Computed values

RhLiS2 (R-3m, No. 166) / r²SCAN / volume 16 Å³ per atom
Ni2LaZnAs2 (P-3m1, No. 164) / MS0 / volume 16 Å³ per atom
RhAg2CsF6 (R-3, No. 148), +0.8% uniaxial strain along [11-20] / r²SCAN / lattice constant c 14.93 Å / density 5.316 g/cm³ / mean distance to the nearest neighbour 2.155 Å / shortest distance from Ag to its first shell of neighbours 2.334 Å / longest distance from Ag to its first shell of neighbours 2.622 Å / mean transverse strain -0.365 %
GaRhRuTa (F-43m, No. 216) / DFT-LDA / theoretical band gap 0.0 eV
VCr (Pm-3m) / WC (remark: doubtful: it includes the strain energy of another functional's geometry) / energy of mixing from V and Cr in the Im-3m structure -81.95 meV/atom
K2PbHfTe4 (P2/m), at 1 GPa / GGA-PBEsol / lowest optical phonon at the zone centre (negative if imaginary) 34.66 cm⁻¹
CdCu2GeSTe3 (Cm, No. 8) / GGA-PBEsol / lowest optical phonon at the zone centre (negative if imaginary) 44.30 cm⁻¹
Ga4Sb3P (P-43m) / HSE / theoretical smallest direct gap 0.837 eV
AlGa2NP2 (Imm2, No. 44), -3% biaxial strain in the (001) plane / DFT-LDA / energy relative to the unstrained cell 16.91 meV/atom / mean in-plane stress, positive in tension -5.632 GPa
ZrOHI (R-3m, No. 166), at 4 GPa / HSE06+D3(BJ) / theoretical smallest direct gap 3.203 eV
Cd2AgSc (Fm-3m, No. 225), +0.8% biaxial strain in the (111) plane / r²SCAN (remark: without LO-TO splitting) / highest zone-center phonon 209 cm⁻¹
tantalum monohydride (Cccm, No. 66) / GGA-PBEsol / volume 10 Å³ per atom
ordered Mg0.2Cd0.8O (I4/m, No. 87) / GGA-PBEsol / density of states within about 0.2 eV of the Fermi level 0.128 states/eV per atom / shear modulus (Hill average) 55.16 GPa / Young's modulus (Hill average) 146.9 GPa / elastic constant C11 213.1 GPa / elastic constant C12 110.5 GPa / elastic constant C13 111.0 GPa
IrMo (Cmmm, No. 65) / HSE12s (remark: doubtful: it relaxed to a cell whose proportions differ from the given one's by over 8%; without LO-TO splitting) / highest zone-center phonon 281 cm⁻¹
LiNbO3 (P4mm) / GGA-PBEsol / lowest optical phonon at the zone centre (negative if imaginary) 167.8 cm⁻¹ / mean electronic relative permittivity 4.734 / long-wavelength refractive index (mean over directions) 2.176 / birefringence (extraordinary less ordinary index) -0.170; vs experiment: LiNbO3 (R3c): electronic permittivity 4.5 (single crystal, at 1060 nm, square of refractive index at 1.06 um), refractive index 2.29 (at 633 nm, zero field), size of the birefringence 0.09 (single crystal, at 589 nm)
AlGaB2N4 (R3m, No. 160), -0.5% biaxial strain in the (0001) plane / GGA-PBEsol (remark: without LO-TO splitting) / highest zone-center phonon 1150 cm⁻¹
Rh2Cu3Al3 (P-62m) / GGA-PBEsol / formation energy -0.5 eV per atom
Al2Mo5V (P-4m2, No. 115) / SOGGA11 / theoretical band gap 0.0 eV
HgCu2SiSSe3 (Cm, No. 8) / r²SCAN / lowest optical phonon at the zone centre (negative if imaginary) 34.39 cm⁻¹
ZrTaC2 (R-3m) / r²SCAN / resistivity from phonons at 300 K (in the basal plane) 18.52 μΩ cm / resistivity from phonons at 300 K (along c) 16.22 μΩ cm / electron-phonon coupling constant λ 0.590 / electrons' mean free path at 300 K 6.149 nm
AlGa2BP4 (R3m, No. 160) / rMS-RPBEl / theoretical smallest direct gap 1.251 eV
Ag2IrNiCu2Al2 (P-4m2) / r²SCAN / density of states within about 0.2 eV of the Fermi level 0.338 states/eV per atom
AgPdZn3 (C2/c, No. 15) / GGA-PBEsol / lowest optical phonon at the zone centre (negative if imaginary) 48.01 cm⁻¹
HgCdZn2S4 (P-42m, No. 111) / GGA-PBEsol (remark: doubtful) / static dielectric constant 12
InAlPSb (Pmm2) / GLLB-SC / theoretical band gap 0.7 eV
TaPt2Ag (P4/mmm), on the lattice of HfPt2Ag / mBEEF / density of states within about 0.2 eV of the Fermi level 0.623 states/eV per atom / mean Fermi velocity 4.254 10⁵ m/s
tin (Fmmm, No. 69) / BEEF-vdW / volume 29 Å³ per atom; vs experiment: Sn (I41/amd): volume 27.06 Å³/atom (298 K, diffraction)
La2Zn (Cmcm, No. 63) / GGA-PBEsol / density 6.704 g/cm³ / mean distance to the nearest neighbour 3.138 Å / lattice constant a 3.724 Å / lattice constant b 16.89 Å / lattice constant c 5.405 Å / mean distance from the Zn site to its 12 nearest neighbours 3.373 Å
Na2CaSnSTe3 (Cm), +3% biaxial strain in the (100) plane / GGA-PBEsol / lowest optical phonon at the zone centre (negative if imaginary) 25.17 cm⁻¹
PtSn2HfS8 (C2/m, No. 12) / PET-OMAD-S (machine-learned potential) / formation energy -0.7 eV per atom
AuAsTe (Cm) / rVV10 / bulk modulus 40 GPa
Ga2Al2PAs3 (Fmm2) / r²SCAN / lowest optical phonon at the zone centre (negative if imaginary) 97.52 cm⁻¹ / mean electronic relative permittivity 9.349 / long-wavelength refractive index (mean over directions) 3.058